Simulation summary

MS2 predicts that fcc Ir (space group Fm-3m) (-3% biaxial strain in the (110) plane) has a volume of 13.4 Å³/atom. Experimentally, unstrained Ir (Fm-3m) has a volume of 14.15 Å³/atom (diffraction).
PBEsol+DMFT gives A15 triniobium aluminide (space group Pm-3n) (-1.5% uniaxial strain along [001]) a calculated band gap of 0.00 eV. Measurements on unstrained Nb3Al (Pm-3n) find a band gap of 0 eV (a metal, no gap).
evGW0@r2SCAN gives PbSn2Be2Te5 (space group I4mm) (remark: doubtful: the gap is so narrow that the bands may be crossed or inverted) a calculated smallest direct gap of 0.328 eV.
DFT-PBEsol gives TiNiCu4Al2 (space group Pmmm) (+2% biaxial strain in the (010) plane, other dimensions held) a density of states within about 0.2 eV of the Fermi level of 0.611 states/eV per atom, an energy relative to the unstrained cell of 9.904 meV/atom and a mean in-plane stress, positive in tension of 6.005 GPa.
DFT-r2SCAN predicts that rock-salt TaC (space group Fm-3m) (+1.6% uniaxial strain along [110]) has a density of 14.30 g/cm³, a mean distance to the nearest neighbour of 2.228 Å, a shortest distance from Ta to its first shell of neighbours of 2.228 Å, a longest distance from Ta to its first shell of neighbours of 2.243 Å and a mean transverse strain of -0.364 %. In experiments on unstrained TaC (Fm-3m), the density is 14.48 g/cm³ (theoretical density).
DFT-HSE06 predicts that MnPd8 (space group I4/mmm) (-1.5% biaxial strain in the (110) plane) has a calculated band gap of 0.00 eV.
DFT-HSE06 gives HgGe2SnSe4 (space group Cmmm) (on the lattice of HgGe2SnS4) a density of states within about 0.2 eV of the Fermi level of 0.128 states/eV per atom.
LAK gives MgBe4SSe4 (space group R3m) (+3% biaxial strain in the (10-10) plane, other dimensions held) a calculated band gap of 2.96 eV.
LDA (VWN) predicts that La2GeCl2 (space group R-3m) has a mean electron effective mass of 0.34 m_e.
HISS predicts that Sc8BiSbTe6 (space group Fmm2) (+2% uniaxial strain along [010]) has a density of states within about 0.4 eV of the Fermi level of 0.426 states/eV per atom.
Hartree-Fock gives Cu2GaAlSe4 (space group Aem2) (remark: doubtful: it includes the strain energy of another functional's geometry) an energy relative to the I-42m order of 31.65 meV/atom.
DFT-PBEsol predicts that BaAg2Ge2 (space group I4/mmm) (+2.4% uniaxial strain along [100]) has a density of states within about 0.2 eV of the Fermi level of 0.367 states/eV per atom, an energy relative to the unstrained cell of 3.473 meV/atom and a uniaxial stress, positive in tension of 2.196 GPa.